Simulation summary

Ag2AlCu2(11-20) slab [R3m], slab thickness = 5.6 Å by GGA-PBE (remark: doubtful) => near-Fermi-level density of states (DOS, window half-width ≈ 0.2 eV) 0.378 states/eV per atom
orthorhombic CaCl2(010) slab [Pnnm], slab thickness = 9.6 Å by HSE06@PBE => E_vac − E_CBM 2.0 eV
HfSi, slab model of the (001) surface, approximately 8 Å thick, with Zr on the outermost Hf sites by GGA-PBE => mean NN distance 2.559 angstrom, out-of-plane distance between the outermost atoms 6.822 angstrom, distance from a substituent to the closest unsubstituted atom of the slab 2.641 angstrom
Ge3Si [P3m1], (11-20) surface, 10.0 Å film, hydrogen-capped by GGA-PBE => surface energy referenced to the bulk and molecular H2 0.295 J/m2
GaInS2 [P6_3mc], 2D sheet, 1L by PBE+D3(BJ) => formation energy per atom -0.6 eV/atom
2H-CuInO2 by r2SCAN+rVV10 => volume 14 A^3/atom; vs measured: CuInO2 (R-3m): volume = 13.60 Å³/atom (diffraction)
MgS4SeZn4 [Cm], Vac_S^0 (site 4 of 4), 30-atom simulation cell by PBE0@PBE => calculated maximum bandgap in the neighbourhood of the Fermi energy 3.230 eV, calculated E_gap (HOMO-LUMO) 3.230 eV
N3V2Zr [P-3m1] by MACE-MPA-0 (machine-learned potential) => formation energy per atom -1.2 eV/atom
zinc-blende InP [F-43m], (110) surface, 8.4 Å film by r²SCAN => E_vac − E_CBM 3.9 eV; vs measured: electron affinity = 4.38 eV (single crystal, (110) face, photoelectric threshold minus gap)
hcp Hf, Sc_Hf, 1 of 36 replaced by PET-OMAD-S (machine-learned potential) => ΔE_sub 0.0 eV
TiSnSSe3 [Pm], sheet, 1 layer by DFT-LDA => calculated energy gap 0.0 eV
beta-N4Si3(0001) slab, slab thickness = 7.3 Å by DFT-LDA (remark: doubtful: it includes the strain energy of another functional's geometry) => surface formation energy 3.1 J/m2; vs measured: N4Si3 (phase not stated): mean surface energy = 1.8 J/m² (powder, clean, not oxidised)
GeHfO8Si2 [P-1] by PBE0 => calculated energy gap 5.1 eV
GaNbO4(010) slab [Cmmm], slab thickness = 13.4 Å by HSE06@PBE => calculated lowest direct band-gap energy E_dir 3.829 eV
SnGe3 [P63mc], neutral Ge-on-Sn antisite, 32-atom cell, Sn-rich by revPBE (remark: doubtful: it includes the strain energy of another functional's geometry) => formation energy E_f -0.3 eV
Ge3N4 [I-43d] by DFT-LDA (remark: doubtful) => hole eff. mass (directional harmonic avg.) 1.477 m_0
Br6Cs2InLi [Fm-3m], H_i^0, 30-atom supercell, elemental reference states by GGA-PBE => formation energy E_f 1.2 eV
S6SeTe3Zn10 [P1] by GGA-PBE => calculated energy gap 1.6 eV
La3Sc(0001) slab [P6_3/mmc], slab thickness = 5.7 Å by GGA-PBE => calculated energy gap 0.0 eV
HgTe(110) slab [F-43m], slab thickness = 6.9 Å by HSEsol => E_vac − E_CBM 4.0 eV; vs measured: HgTe (F-43m): electron affinity = 5.5 eV
CuFeSe2(11-20) slab [P3m1], slab thickness = 3.9 Å by GGA-PBE => surface formation energy 0.3 J/m2
Cd2SeTe [P3m1], (11-20) surface, 6.6 Å film by GGA-PBEsol => calculated lowest direct band-gap energy E_dir 1.817 eV
chalcopyrite AlCuTe2(110) slab, slab thickness = 6.4 Å by GGA-PBEsol => E_vac − E_CBM 5.0 eV
AlGaIn2Se2Te2 [Pm] by r2SCAN+D4 => formation energy referenced to the Pm phases of InGaSeTe and InAlSeTe 18.49 meV atom⁻¹
B1 CV, Sc_V, 1 of 16 replaced by SCAN (remark: doubtful: it includes the strain energy of another functional's geometry) => ΔE_sub 0.1 eV
B2ClLaO4 [P-1], Ge_B (site 1 of 2), 1 of 8 replaced by r²SCAN => net spin magnetization integrated over the cell 1 μB, largest atomic spin magnetic moment 0.348 μB
Al5As3PSb(11-20) slab [R3m], slab thickness = 4.0 Å by HSE => ionization potential 6.1 eV
MgO3Zn2 [P3m1], Vac_O^0 (site 3 of 6), 36-atom supercell, elemental reference states by revPBE (remark: doubtful: it includes the strain energy of another functional's geometry) => formation energy E_f 4.0 eV
Pb3Se2Te [P-3m1], Sb substituting for Te, under -1.5% of biaxial strain in the (0001) plane ({111} on the underlying cubic axes), 1 in 4 by GGA-PBEsol => unit-cell parameter a 4.324 angstrom, unit-cell parameter c 10.91 angstrom, doped-site bond distance d_avg, averaged over the 6 nearest neighbours 3.116 angstrom, change in average atomic volume -0.463 %
CdS3Sn [R3m], 2D sheet, 1L by PBE+D3(BJ) => near-Fermi-level density of states (DOS, window half-width ≈ 0.2 eV) 0.343 states/eV per atom
Ge4Se3Te [R3m] by GGA-PBEsol => Debye temperature (elastic) 265.0 K
AlGa3Se2Te2 [Cm] by PET-OMat-S+D3(BJ) (machine-learned potential) => volume 27 A^3/atom